{"formula": "HfZrO3Te", "case": "atomically thin sheet, +2% uniaxial strain along the shortest lattice vector", "xc": "PBEsol", "remark": "doubtful", "electron affinity χ [eV]": 4.23}
{"formula": "Co3Pt2", "sg": "C2/m", "xc": "LDA", "net magnetic moment μ [Bohr magnetons per atom]": 1.16}
{"formula": "orthorhombic CaCoCrO4", "sg": "#62", "xc": "PBE+U", "unit cell dimension a [Å]": 9.032, "b-axis length [Å]": 2.978, "unit-cell parameter c [Å]": 10.56}
{"formula": "Ru", "sg": "Fm-3m", "xc": "rev-vdW-DF2", "calculated E_gap [eV]": 0.00, "experimental value": "Ru (P63/mmc): band gap 0 eV (a metal, no gap)"}
{"formula": "orthorhombic Pb2ZrSnO6", "sg": "#38", "case": "under 9 GPa", "xc": "PET-OMat-S (machine-learned potential)", "mean atomic volume [A^3/atom]": 13.8}
{"formula": "monoclinic Tl3AsSe2S", "sg": "#8", "xc": "PBE", "remark": "without LO-TO splitting", "top zone-centre optical mode [cm⁻¹]": 326}
{"formula": "RbPF6", "sg": "R-3", "xc": "SevenNet-l3i5 (machine-learned potential)", "remark": "without LO-TO splitting", "top zone-centre optical mode [cm⁻¹]": 776}
{"formula": "FeAgSi2", "sg": "Pmn21", "case": "at 6 GPa", "xc": "PBE", "density of states within about 0.2 eV of the Fermi energy [states/eV per atom]": 0.220, "spin polarization P close to the Fermi level [%]": 63.75, "highest spin moment of any atom [μ_B]": 1.042}
{"formula": "cubic SnGeTe2", "sg": "#227", "xc": "PET-OMAD-S (machine-learned potential)", "E − E(R-3m ordering) [meV atom⁻¹]": 0.165}
{"formula": "trigonal Mg3ZnO4", "sg": "#164", "case": "P-3m1 atomic arrangement with 25% mixed pairs", "xc": "SevenNet-l3i5+D3(BJ) (machine-learned potential)", "E − E(P-6m2 ordering) [meV atom⁻¹]": 0.947}
{"formula": "trigonal HfTiVN3", "sg": "#156", "xc": "SevenNet-l3i5 (machine-learned potential)", "bulk modulus B [GPa]": 251}
{"formula": "rhombohedral Y3Sc3InN7", "sg": "#160", "xc": "LDA", "mean atomic volume [A^3/atom]": 12.5}
{"formula": "tetragonal TiO2 (titanium dioxide)", "sg": "#137", "xc": "GW (G0W0@LDA)", "calculated E_gap [eV]": 3.90, "experimental value": "TiO2 (phase not stated): band gap 3.05 eV (above 800 K)"}
{"formula": "cubic GaY3N4", "sg": "#215", "xc": "PBE", "mean atomic volume [A^3/atom]": 16.8}
{"formula": "tetragonal CsNaNiF4", "sg": "#107", "xc": "SevenNet-0 (machine-learned potential)", "Voigt–Reuss–Hill shear modulus [GPa]": 14.53, "Hill-averaged Young's modulus [GPa]": 37.33, "stiffness matrix element C11 [GPa]": 71.33, "stiffness matrix element C12 [GPa]": 21.04, "stiffness matrix element C13 [GPa]": 11.87, "stiffness matrix element C33 [GPa]": 40.18}
{"formula": "tetragonal Ti2Ge2SeS", "sg": "#99", "xc": "LDA", "formation energy [eV per atom]": -0.97}
{"formula": "orthorhombic CoAuSn8", "sg": "#21", "xc": "r2SCAN", "formation energy [eV per atom]": 0.05}
{"formula": "Ti3InN", "sg": "Pm-3m", "case": "at 1.5 GPa", "xc": "SevenNet-0 (machine-learned potential)", "mean atomic volume [A^3/atom]": 14.7}
{"formula": "hexagonal GeC (germanium carbide)", "sg": "#194", "case": "under 0.5 GPa", "xc": "PBE0", "calculated minimum direct energy gap [eV]": 1.781}
{"formula": "rhombohedral GeSb2Te4 (GST124)", "sg": "#166", "case": "-1% equibiaxial strain in (0001)", "xc": "WC", "strain energy per atom [meV atom⁻¹]": 1.347, "average in-plane stress (tensile positive) [GPa]": -0.721}
{"formula": "cubic Pb2AlTaO6", "sg": "#225", "xc": "PBEsol", "lowest ω_opt(Γ) (< 0 if imaginary) [cm⁻¹]": 23.31, "average high-frequency dielectric constant": 6.582, "isotropically averaged refractive index n(λ → ∞)": 2.566, "double refraction (n_e − n_o)": 0.000}
{"formula": "monoclinic NbWMo2", "sg": "#6", "case": "-1.5% equibiaxial strain in (001)", "xc": "PBE", "largest Nb–ligand distance in the first coordination shell [Å]": 2.819, "lattice strain perpendicular to the (001) planes [%]": 1.614}
{"formula": "orthorhombic PtPdSi2", "sg": "#26", "case": "uniaxially strained by +1% along [001]", "xc": "revTPSS", "calculated E_gap [eV]": 0.00}
{"formula": "Cu2Ga2SeSTe2", "case": "atomically thin sheet", "xc": "PBEsol", "remark": "doubtful", "work function [eV]": 4.56}